ordered Sc0.5Al0.5BN2 (Pm) by hybrid DFT (HSE06) -> theoretical smallest direct gap 3.576 eV
CaTeO4 (P2/c) by evGW0@PBEsol -> theoretical smallest direct gap 4.697 eV
SnSr4Se5 (R-3m) by hybrid DFT (HSE06) -> theoretical smallest direct gap 2.162 eV
Na2TeI6 (P-31m) by DD-RSH-CAM -> theoretical smallest direct gap 3.313 eV
GaBNP (Pmc21), -1.2% axial strain in the [100] direction by DFT (LDA) -> theoretical smallest direct gap 0.555 eV
Ta2O5 (tantalum pentoxide) (Pmmn) by HSE06+D3(BJ) -> theoretical smallest direct gap 4.402 eV [observed: Ta2O5 (Amm2): band gap 4.0 eV (powder, diffuse reflectance)]
KMg4SbBi2 (P4/mmm), uniaxial strain ∥ [001]: +2.4%, transverse dimensions constant by DFT (r2SCAN) -> theoretical smallest direct gap 1.292 eV
Al2GaP2N (Imm2) by PBEsol0 -> theoretical smallest direct gap 2.266 eV
rhombohedral barium bismuthate (R-3) by optB88-vdW (remark: doubtful: the gap is so narrow that the bands may be crossed or inverted) -> theoretical smallest direct gap 0.798 eV
AlB4N4P (R3m) by DFT (r2SCAN) (remark: doubtful: the gap is so narrow that the bands may be crossed or inverted) -> theoretical smallest direct gap 1.737 eV
ordered Cs2Se0.5Te0.5 (P4/mmm) by evGW@r2SCAN -> theoretical smallest direct gap 3.744 eV
TiSi4C5 (I-4m2) by hybrid DFT (HSE06) -> theoretical smallest direct gap 1.858 eV
Cd2InTlF4Cl2 (I4mm), pressure: 2 GPa by DD-r2SCANH -> theoretical smallest direct gap 4.356 eV
hexagonal germanium dioxide, -1.6% axial strain in the [1-100] direction by HSE12s -> theoretical smallest direct gap 5.937 eV [observed: unstrained GeO2 (hexagonal, quartz type, P3121): band gap 6.6 eV]
Zn3CaBa2O3S3 (R3), (0001) biaxial strain, ε_∥ = -4.5%, ε_⊥ = 0 by hybrid DFT (HSE06) -> theoretical smallest direct gap 4.187 eV
ScCdAgSe3 (Cm) by TASK -> theoretical smallest direct gap 2.360 eV
NaBrCl2 (P63/mmc) by HISS -> theoretical smallest direct gap 3.844 eV
Al2Sc5N7 (R-3m), biaxially strained by +1.5% in the (0001) plane by r2SCAN+rVV10 -> theoretical smallest direct gap 1.797 eV
HgInCl (F-43m) by DFT (LDA) -> theoretical smallest direct gap 2.147 eV
Zn3S2Se (R3m), biaxially strained by +1.5% in the (0001) plane by DFT (r2SCAN) -> theoretical smallest direct gap 2.158 eV
ordered GaAs0.8Sb0.2 (Imm2) by MS-B86bl (remark: doubtful: the gap is so narrow that the bands may be crossed or inverted) -> theoretical smallest direct gap 0.079 eV
ordered Sc0.5Al0.5N (R3m) by WC -> theoretical smallest direct gap 3.109 eV
YN (yttrium nitride) (P63/mmc), applied [1-100]–[11-20] shear of +1.5% by DD-r2SCANH -> theoretical smallest direct gap 2.230 eV [observed: unstrained YN (Fm-3m): smallest direct gap 1.45 eV (powder, optical absorption edge)]
CaB2TiO6 (R-3c), same cell size and shape as CaB2HfO6 by hybrid DFT (HSE06) -> theoretical smallest direct gap 4.816 eV